Simulation summary

1. NaAlSi in P4/nmm: DFT (PBEsol) lattice constant a 4.104 Å, lattice constant c 7.295 Å, density 2.110 g/cm³, mean distance to the nearest neighbour 2.744 Å, shortest distance between two atoms 2.560 Å [experiment: a = 4.122, c = 7.363 Å (anti-PbFCl type, single crystal, single-crystal XRD)]
2. Sr4As2O in I4/mmm: DFT (PBEsol) lattice constant a 4.805 Å, lattice constant c 16.20 Å [experiment: a = 4.831 Å]
3. HfZrTa2Te8 in No. 10, Nb substitutional on Ta (site 2 of 2), 1 out of 4: r2SCAN+D3(BJ) lattice constant a 6.628 Å, lattice constant b 3.825 Å, lattice constant c 13.57 Å, mean distance from the doped site to its 6 nearest neighbours 2.824 Å, change in volume per atom -0.047 %
4. SiO2 in No. 182, Bi substitutional on Si, 1 out of 12: DFT (PBE) lattice constant a 5.150 Å, lattice constant c 8.834 Å, mean distance from the doped site to its 4 nearest neighbours 2.115 Å, change in volume per atom 3.958 %
5. Ag2GeWSe6 in No. 146: DFT (PBEsol) lattice constant a 6.533 Å, lattice constant c 17.91 Å
6. trigonal Te in P3221: DFT (PBEsol) lattice constant a 4.297 Å, lattice constant c 5.950 Å, density 6.682 g/cm³, mean distance to the nearest neighbour 2.904 Å, shortest distance between two atoms 2.904 Å [experiment: a = 4.45, c = 5.92 Å (hexagonal), density = 6.24 g/cm³ (hexagonal-rhombohedral, metallic)]
7. ordered Si0.5Ge0.4Sn0.1 in No. 160, Sb substitutional on Ge (next to 4 Si), x_Sb = 8.33%: DFT (r2SCAN) lattice constant a 4.014 Å, lattice constant c 48.99 Å, mean distance from the doped site to its 4 nearest neighbours 2.606 Å, change in volume per atom 1.569 %
8. Mn3O4 in I41/amd, Cd substituting for Mn (site 1 of 2), 1 in 12: DFT (PBE) (remark: not the ground state) lattice constant a 5.830 Å, lattice constant c 9.771 Å, mean distance from the doped site to its 4 nearest neighbours 2.176 Å, change in volume per atom 2.006 %
9. Ir2PdCuB2 in No. 9: DFT (PBE) lattice constant a 6.636 Å, lattice constant b 10.08 Å, lattice constant c 5.486 Å, density 12.99 g/cm³, mean distance to the nearest neighbour 2.143 Å, β of the conventional cell 126.6 °
10. 3C-SiC: DFT (PBEsol) lattice constant a 4.357 Å [experiment: a = 4.359 Å (3C cubic zincblende, powder diffraction reference card)]
11. CrF3 in R-3c: DFT (PBE) lattice constant a 5.044 Å, lattice constant c 13.36 Å [experiment: a = 4.986, c = 13.214 Å (time-of-flight neutron powder diffraction)]
12. TaCo2Al in No. 123: DFT (PBEsol) lattice constant a 2.777 Å, lattice constant c 6.467 Å, density 10.85 g/cm³, mean distance to the nearest neighbour 2.500 Å, shortest distance between two atoms 2.453 Å
13. Cs2TiCl3Br3 in No. 160: DFT (PBEsol) lattice constant a 7.395 Å, lattice constant c 18.02 Å, density 3.852 g/cm³, mean distance to the nearest neighbour 2.693 Å, shortest distance between two atoms 2.324 Å
14. ordered Ta0.5Nb0.5N, (10-10) surface slab, ~10 Å thick: DFT (PBEsol) lattice constant a 2.899 Å, lattice constant b 5.831 Å, mean distance to the nearest neighbour 2.160 Å, height between the outermost atoms 8.771 Å
15. InGaSe2 in Cm: PBE+D3(BJ) lattice constant a 6.751 Å, lattice constant b 11.69 Å, lattice constant c 8.432 Å, density 5.319 g/cm³, mean distance to the nearest neighbour 2.515 Å, β of the conventional cell 105.5 °
16. Sn3GeSi2N8 in Pm, C substituting for N (site 2 of 8), 6.25% C: DFT (PBEsol) lattice constant a 8.321 Å, lattice constant b 3.162 Å, lattice constant c 8.369 Å, mean distance from the doped site to its 3 nearest neighbours 2.013 Å, change in volume per atom 1.009 %